| compound | symmetry | case | functional | result | expt. |
|---|---|---|---|---|---|
| Si3Ge3N8 | No. 6 | In_Ge (site 2 of 3), 1 of 6 replaced | DFT (PBEsol) | unit cell dimension a 7.960 Å; b-axis lattice constant 3.024 Å; c-axis length 7.863 Å; average distance from the dopant site to its 4 nearest neighbors 2.023 Å; relative change in volume per atom 3.287 % | - |
| vanadium molybdenum boride VMoB4 | No. 47 | - | DFT (PBEsol) | unit cell dimension a 3.023 Å; b-axis lattice constant 3.093 Å; c-axis length 5.242 Å | - |
| half-Heusler ScAuSn | - | - | DFT (PBEsol) | unit cell dimension a 6.417 Å | a = 6.419 Å (diffraction) |
| calcium zinc phosphide CaZn2P2 | No. 12 | +1.5% biaxial strain in the (11-20) plane | DFT (PBEsol) | unit cell dimension a 7.009 Å; b-axis lattice constant 3.959 Å; c-axis length 6.833 Å | - |
| magnesium cadmium sulfide MgCdS2 | - | (11-20) slab, approx. thickness: 8 Å, orientation: {110} (parent cubic basis) | DFT (PBEsol) | unit cell dimension a 7.012 Å; b-axis lattice constant 7.041 Å; average nearest-neighbor distance 2.417 Å; thickness between the outermost atoms 6.578 Å | - |
| Hf2SSe2Te | No. 156 | - | r2SCAN+D3(BJ) | unit cell dimension a 3.767 Å; c-axis length 12.60 Å | - |
| Ru2ZnSi | P4/mmm | - | DFT (PBEsol) | unit cell dimension a 2.907 Å; c-axis length 6.019 Å | - |
| hafnium palladium silicide HfPdSi | No. 62 | Sc_Hf, with 25% scandium | DFT (PBEsol) | unit cell dimension a 6.515 Å; b-axis lattice constant 3.857 Å; c-axis length 7.547 Å; average distance from the dopant site to its 15 nearest neighbors 3.025 Å; relative change in volume per atom 0.433 % | - |
| rock-salt AlAs | Fm-3m | Zn substituting for Al, 6.25% Zn | DFT (PBEsol) | unit cell dimension a 5.250 Å; average distance from the dopant site to its 6 nearest neighbors 2.651 Å; relative change in volume per atom -0.145 % | - |
| BiSbSTe2 | No. 160 | - | PBE+D3(BJ) | unit cell dimension a 4.194 Å; c-axis length 29.02 Å; mass density 6.963 g/cm³; average nearest-neighbor distance 2.964 Å; average layer spacing d_avg 9.674 Å | - |
| Mg2Br3I | P3m1 | S substituting for I, 11.1% S | PBE+D3(BJ) | unit cell dimension a 3.865 Å; c-axis length 12.86 Å; average distance from the dopant site to its 3 nearest neighbors 2.441 Å; relative change in volume per atom -1.345 % | - |
| Pb5Sn2S4Se3 | No. 5 | P_S (site 1 of 4), 1 of 8 replaced | DFT (PBEsol) | unit cell dimension a 7.247 Å; b-axis lattice constant 29.54 Å; c-axis length 4.158 Å; average distance from the dopant site to its 6 nearest neighbors 2.848 Å; relative change in volume per atom -0.666 % | - |